Computed values

At the EAM (force field) level, CoNiCuAl in P4mm (remark: doubtful: it relaxed to a cell whose proportions differ from the given one's by over 8%) shows a lowest optical phonon frequency at Γ (imaginary shown as negative) of 165.0 1/cm. According to SevenNet-0 (machine-learned potential), ordered PtNiSi0.5Ge1.5 in Pm (biaxially strained by +3% in the (010) plane, cell otherwise fixed) has an elastic strain energy of 19.55 meV atom⁻¹ and a direction-averaged in-plane stress σip (positive for tension) of 5.069 GPa. At the GW (G₀W₀@PBE) level, wurtzite BP shows a theoretical minimum vertical band gap of 3.607 eV. Experiment gives BP (F-43m) a smallest direct gap of 4.25 eV (film, photo- and electroreflectance). According to GGA-PBEsol, SrO2 in I4/mmm has an average volume per atom of 13.7 A^3/atom. Experiment gives SrO2 (I4/mmm) a volume of 13.76 Å³/atom (diffraction). At the PBE+U level, CsCuVF6 in C2/c shows a net magnetic moment μ of 0.00 μ_B/atom. According to r²SCAN, PdAg3 in Pnnm (remark: doubtful: it includes the strain energy of another functional's geometry) has a ΔHf of -0.05 eV per atom. According to GGA-PBE, ordered LiGa0.5Al0.5O2 in C2221 has an average volume per atom of 11.2 A^3/atom. According to MACE-MPA-0 (machine-learned potential), K2YAgBr6 in Fm-3m has a ΔHf of -1.65 eV per atom. According to SevenNet-l3i5 (machine-learned potential), ZnBi in Pbca (biaxial ε∥ = -0.8%, (001) plane) has an elastic strain energy of 0.402 meV atom⁻¹ and a direction-averaged in-plane stress σip (positive for tension) of -0.292 GPa. At the GGA-PBE level, NiAgPt2 in P4/mmm (constrained to the NiAgCu2 lattice) shows an average nearest-neighbour interatomic distance of 2.634 angstrom and a mean distance d_avg of the 12 nearest atoms from the Pt site of 2.648 angstrom. According to rVV10, ordered HfS1.5Te0.5 in P3m1 (constrained to the Mo2S3Te lattice) has an electronic DOS in a window of about ±0.2 eV centered on the Fermi energy of 0.667 states/eV per atom. At the PET-OMat-S+D3(BJ) (machine-learned potential) level, InGa3Se3S in P3m1 shows an average volume per atom of 24.8 A^3/atom. At the rSCAN level, Si2CGe in Pmn21 shows an electronic DOS in a window of about ±0.2 eV centered on the Fermi energy of 0.106 states/eV per atom. At the GGA-PBEsol level, hcp Ag in P63/mmc shows a lowest optical phonon frequency at Γ (imaginary shown as negative) of 73.14 1/cm. According to GGA-PBEsol, KLaInTaO6 in P4mm has a ΔHf of -2.62 eV per atom. According to HSE06@PBE, layered Cs3Sb2I9 (biaxial ε∥ = +2.4%, (0001) plane) has a theoretical minimum vertical band gap of 2.031 eV. According to GGA-PBE, rutile PbO2 (remark: without LO-TO splitting) has a top zone-centre optical mode of 580 1/cm. As measured, it has a highest zone-centre phonon of 653 cm⁻¹ (Raman). According to HSEsol, VSnTe4 in P2/m (remark: not the ground state) has a maximum local spin moment of 1.809 μB. According to r2SCANh, AgCuCl2 in R3m has a theoretical energy band gap of 1.49 eV. At the r2SCAN+D3(BJ) level, YCl in P63mc shows a ρ_calc of 3.991 g/cc, an average nearest-neighbour interatomic distance of 2.698 angstrom, a lattice parameter a of 3.580 angstrom, a c of 9.323 angstrom and a shortest Y–X distance (X any atom) of 2.698 angstrom. According to GW (G₀W₀@PBE), VRuSb in F-43m (constrained to the NbRuSb lattice) has a theoretical minimum vertical band gap of 1.294 eV. According to PBE+U, TlInCr4O9 in C2/m has a lattice parameter a of 15.85 angstrom, a unit-cell parameter b of 3.842 angstrom, a c of 12.02 angstrom and a conventional-cell β of 100.0 °. At the DFT-LDA level, ordered MoSe0.25Te1.75 in P3m1 shows a lowest optical phonon frequency at Γ (imaginary shown as negative) of 17.56 1/cm. According to AM05, antifluorite Mg2Si has a shear modulus (VRH average) of 46.72 GPa, an E_Hill of 109.8 GPa, an elastic tensor component C11 of 119.2 GPa, an elastic tensor component C12 of 24.98 GPa, an elastic tensor component C44 of 46.47 GPa and a polycrystalline Poisson's ratio ν (Hill average) of 0.175. As measured, it has a shear modulus of 47.6 GPa (Voigt average from measured stiffnesses), a Young's modulus of 117 GPa, a C11 of 121 GPa (300 K), a C12 of 22 GPa, a C44 of 46.4 GPa (sound velocities) and a Poisson's ratio of 0.18. According to GGA-PBEsol, CsLiMoS4 in F-43m (remark: doubtful) has a mh* (harmonic average over directions) of 1.185 m₀. At the MACE-MPA-0 (machine-learned potential) level, LuGa2AlO6 in R3 shows an elastic tensor component C44 of 75.77 GPa, a polycrystalline Poisson's ratio ν (Hill average) of 0.315, an isotropic aggregate VP of 6.456 km s⁻¹, a polycrystalline transverse sound velocity of 3.354 km s⁻¹ and an elastic Debye temperature θD of 509.9 K. At the PET-MAD-S 1.6+D3(BJ) (machine-learned potential) level, Be4I5Br3 in P1 (-1.5% biaxial strain in the (001) plane, other dimensions held) shows an elastic strain energy of 1.184 meV atom⁻¹ and a direction-averaged in-plane stress σip (positive for tension) of -0.410 GPa. According to GGA-PBE, bcc Ta has an electronic DOS in a window of about ±0.2 eV centered on the Fermi energy of 1.352 states/eV per atom and an average electron speed at the Fermi level of 5.867 10⁵ m/s. According to CHGNet 0.3.0+D3(BJ) (machine-learned potential), orthorhombic PbO (+6.75% shear deformation between [001] and [100]) has an elastic strain energy of 1.830 meV atom⁻¹ and a shear stress σs of 0.469 GPa. At the GFN1-xTB (tight binding) level, SnSi5C6 in P3m1 shows a mh* (harmonic average over directions) of 1.555 m₀. At the MACE-MPA-0 (machine-learned potential) level, Ta5NbC6 in P-6 shows an average volume per atom of 12.3 A^3/atom. At the MACE-MPA-0 (machine-learned potential) level, TiAl3O6 in R3 shows a lowest optical phonon frequency at Γ (imaginary shown as negative) of 217.3 1/cm.